## zinc diphosphide (ZnP₂) (Pna2₁)
r2SCAN results
mean atomic volume: 19.7 Å³/atom
expt.: ZnP2 (P41212): volume = 19.99 Å³/atom (diffraction)